Compound; Symmetry; Case; Method; Remark; Result; observed
half-Heusler TiFeTe; -; -; WC; -; mean atomic volume 17 Å3/atom; -
ZnPdAu6; I4/mmm; -; HSEsol; -; calculated band gap 0.0 eV; -
InAlB2N4; Pm; on the lattice of GaAlB2N4; M05; -; calculated minimum vertical band gap 4.998 eV; -
Ni2GaSi; P4/mmm; -; SCAN+rVV10; doubtful: it includes the strain energy of another functional's geometry; E_form -0.4 eV per atom; -
Pb3SSe2; C2/c; -; r2SCANh; doubtful; calculated band gap 0.9 eV; -
rhombohedral BaTiO3; R3m; +0.8% biaxial strain in the (0001) plane; HSE06+BSE; -; "binding energy E_bind of the lowest momentum-direct exciton 0.559 eV; energy of the first bright exciton 3.932 eV; refractive index n at 589 nm with electron-hole interaction 2.379"; unstrained BaTiO3 (P4mm): refractive index = 2.4 (average)
ScMnFe4; F-43m; -; DFT (PBEsol); -; mean atomic volume 12 Å3/atom; -
Pt4I3Br5; P1; -; PET-OMat-S (machine-learned potential); -; "G_VRH 2.56 GPa; Young's modulus (Voigt–Reuss–Hill average) 6.27 GPa; highest phonon frequency at q = 0 for the cell used in the calculation 226.3 cm-1; alloy formation enthalpy from the P21/c parent compounds PtI2 and PtBr2 3.721 meV/atom; Poisson's ratio from the Hill-averaged bulk and shear moduli 0.226; isotropic aggregate V_P 1.098 km s⁻¹"; -
MgScAu2; Fm-3m; -; DFT (PBEsol); doubtful: two programs disagree under PBEsol; room-temperature resistivity 13 micro-ohm cm; -
Hf2SnN; R-3m; in the Ti2SnN lattice; DFT (PBEsol); -; calculated band gap 0.0 eV; -
Y2Mn2CSi2; C2/m; external pressure of 1.5 GPa; PBEsol+SOC; -; "density of states N(E) averaged over approximately E_F ± 0.2 eV 0.608 states/eV per atom; maximum atom-resolved spin moment 1.021 μB; highest atom-resolved orbital moment m_L in absolute value 0.014 μB"; -
Zr4B2SbS; P-6m2; -; SevenNet-0 (machine-learned potential); -; E_form -1.0 eV per atom; -
Rh3Pt; Pm-3m; -; HISS; doubtful: it includes the strain energy of another functional's geometry; energy difference ΔE with respect to the I4/mmm phase -4.01 meV/atom; -
ordered Sn0.6Si0.2Ge0.2; R3m; -; PET-OMAD-S (machine-learned potential); -; "G_VRH 22.52 GPa; Young's modulus (Voigt–Reuss–Hill average) 58.59 GPa; elastic stiffness constant C11 82.89 GPa; elastic stiffness constant C12 32.91 GPa; elastic stiffness constant C13 29.50 GPa; elastic stiffness constant C33 91.87 GPa"; -
NiAs-type AuSn; -; ε_biax = +2.4% in the (0001) plane, all other strains zero; hybrid DFT (HSE06); doubtful; E_strain 13.71 meV/atom; -
quartz (SiO2); P3221; +1% (0001) biaxial strain; non-SCC DFTB (tight binding); -; mean atomic volume 13 Å3/atom; unstrained SiO2 (P3121): volume = 12.62 Å³/atom (diffraction)
InGa5BAs7; R3m; under uniaxial strain of +3% in the [0001] direction, other dimensions fixed; DFT (r2SCAN); -; "E_strain 9.749 meV/atom; uniaxial stress σ (positive in tension) 4.566 GPa"; -
Tl4IrO4; C2/m; -; hybrid DFT (HSE06); -; magnetic moment 0.3 Bohr magnetons per atom; -
Ti3Ni2Ga; P4/mmm; -; MACE-MPA-0 (machine-learned potential); -; "elastic stiffness constant C44 56.59 GPa; Poisson's ratio from the Hill-averaged bulk and shear moduli 0.368; isotropic aggregate V_P 5.275 km s⁻¹; v_t (polycrystal) 2.408 km s⁻¹; θ_D from the mean sound velocity 332.2 K"; -
scheelite ZrGeO4; -; -; PET-OMAD-S (machine-learned potential); -; mean atomic volume 10 Å3/atom; volume = 10.41 Å³/atom (diffraction)
SrTiPd2Al; I-4m2; -; MS1; -; mean atomic volume 21 Å3/atom; -
cubic perovskite CsMgCl3; Pm-3m; -; DFT (PBEsol); -; "G_VRH 21.98 GPa; Young's modulus (Voigt–Reuss–Hill average) 54.69 GPa; elastic stiffness constant C11 64.22 GPa; elastic stiffness constant C12 21.35 GPa; elastic stiffness constant C44 22.35 GPa"; -
Nb4VCrC2N4; Cm; -; r2SCAN+SOC; -; mean atomic volume 10 Å3/atom; -
BeAl2TeSe3; P1; -; DFT (PBEsol); -; "average electronic part of the relative permittivity 6.962; mean long-wavelength refractive index 2.639"; -